DFT results

Calculations on Pb2STe [P4/mmm] with PBEsol yield a formation energy from the elements of -0.37 eV atom⁻¹. With PBEsol, we obtain for WMoS2Se2 [Pm] (remark: doubtful: it includes the strain energy of another functional's geometry) a formation energy from the elements of -0.81 eV atom⁻¹. With SevenNet-0 (machine-learned potential), we obtain for Cd2HfTiO6 [I4/m] a formation energy from the elements of -2.34 eV atom⁻¹. With PBE, we obtain for Sr2ZrSnO6 [I4/m] a formation energy from the elements of -2.71 eV atom⁻¹. With LDA, we obtain for CdGe2SiTe5 [P3m1] a formation energy from the elements of -0.05 eV atom⁻¹. Calculations on B4 magnesia with PBEsol yield a formation energy from the elements of -2.71 eV atom⁻¹. Experimentally, MgO (Fm-3m) has a formation enthalpy of -603 kJ/mol (from combustion enthalpy of the element). With PBEsol, we obtain for Li2FeCoO4 [C2/m] a formation energy from the elements of -1.53 eV atom⁻¹. With PBE, we obtain for LiPb2C4 [Amm2] a formation energy from the elements of 0.64 eV atom⁻¹. With PBE+U, we obtain for CuMnSe2O6 [P21/c] a formation energy from the elements of -1.33 eV atom⁻¹. With PBE+D3(BJ), we obtain for Bi2SeTe2 [Cm] a formation energy from the elements of -0.21 eV atom⁻¹. When Bi2SeTe2 (R-3m) is measured, the formation enthalpy is -101.6 kJ/mol (powder, 298 K, EMF of concentration cells). Calculations on Ga3Te2S [P-3m1] (P-3m1 order with 17% unlike pairs) with PBEsol yield a formation energy from the elements of -0.29 eV atom⁻¹. With PET-OMat-S (machine-learned potential), we obtain for InGa2As2Bi [P3m1] a formation energy from the elements of -0.09 eV atom⁻¹. With optB88-vdW, we obtain for Si3C2Ge [Imm2] a formation energy from the elements of 0.12 eV atom⁻¹. With LDA, we obtain for ReSSe [P63mc] a formation energy from the elements of -0.30 eV atom⁻¹. With PBE, we obtain for MgInAlO4 [R3m] a formation energy from the elements of -2.37 eV atom⁻¹. With PET-MAD-S 1.6 (machine-learned potential), we obtain for WReS2Se2 [P3m1] (remark: doubtful: it includes the strain energy of another functional's geometry) a formation energy from the elements of -0.48 eV atom⁻¹. Calculations on CaRuN2 [R3m] with r2SCAN+rVV10 (remark: doubtful: it includes the strain energy of another functional's geometry) yield a formation energy from the elements of -0.16 eV atom⁻¹. Calculations on Sn2GeSiS8 [Pmmm] with PBE+D3(BJ) (remark: doubtful: it includes the strain energy of another functional's geometry) yield a formation energy from the elements of -0.22 eV atom⁻¹. Calculations on SrLa [Cmmm] with PET-MAD-S 1.6 (machine-learned potential) yield a formation energy from the elements of 0.13 eV atom⁻¹. With PBE, we obtain for NaYZr2O6 [Amm2] (started as Cm) a formation energy from the elements of -3.08 eV atom⁻¹. Calculations on Hf3Zr3Ti2O16 [C2] with PBE yield a formation energy from the elements of -3.32 eV atom⁻¹. Calculations on lithium bismuthate (LiBiO3) [R-3c] with PBEsol yield a formation energy from the elements of -1.28 eV atom⁻¹. With PBEsol, we obtain for Ba2ZrPbO6 [P4/mmm] (remark: doubtful: it includes the strain energy of another functional's geometry) a formation energy from the elements of -2.57 eV atom⁻¹. With PET-OMat-S (machine-learned potential), we obtain for SrAl3Ga [Cccm] a formation energy from the elements of -0.28 eV atom⁻¹.